SevenNet-0 (machine-learned potential) gives vacancy-ordered double perovskite Rb₂SnCl₆ a volume per atom of 32 A^3/atom. Experimentally, it has a volume of 28.94 Å³/atom (diffraction).
DFT-PBE predicts that Ga₃V₃N₈ [P6̄] has a volume per atom of 13 A^3/atom.
DFT-r2SCAN predicts that SnPbZrTiO6 [Imm2] (+1.2% biaxial strain in the (001) plane) has a volume per atom of 14 A^3/atom.
MACE-MPA-0 (machine-learned potential) gives IrMoO₅ [Amm2] a volume per atom of 14 A^3/atom.
PBE+D3(BJ) predicts that Al₂SeS [P6̄m2] (ordered, space group P6̄m2, 33% unlike pairs) has a volume per atom of 23 A^3/atom.
MACE-MPA-0 (machine-learned potential) predicts that Li4PbSe2I2 [P4/mmm] has a volume per atom of 29 A^3/atom.
PET-MAD-S 1.6 (machine-learned potential) predicts that InGaScAlO₆ [Cm] (under 2.5 GPa pressure) has a volume per atom of 12 A^3/atom.
DFT-PBEsol predicts that Ti2VC3 [I4/mmm] has a volume per atom of 9 A^3/atom.
DFT-PBE predicts that VNb₂TaO₈ [P2/m] (uniaxially strained by +1% along [100]) has a volume per atom of 12 A^3/atom.
DFT-PBEsol predicts that MgLa₄P₄O [P4̄3m] has a volume per atom of 24 A^3/atom.
SevenNet-l3i5 (machine-learned potential) gives rhombohedral YOF (R3̄m symmetry prior to optimization) a volume per atom of 14 A^3/atom. As measured, it has a volume of 13.10 Å³/atom (diffraction).
SevenNet-l3i5 (machine-learned potential) gives SnGe3 [P3m1] (+1% biaxial strain in the (11-20) plane) a volume per atom of 27 A^3/atom.